[vdW-DF-cx] Tb4GaSbS9 (space group No. 41): volume per atom = 21.4 Å^3/atom [observed: volume 21.94 Å³/atom (293 K, diffraction)]
[HSE06+D3] LaB4 (space group No. 127): volume per atom = 10.8 Å^3/atom [observed: volume 11.21 Å³/atom (diffraction)]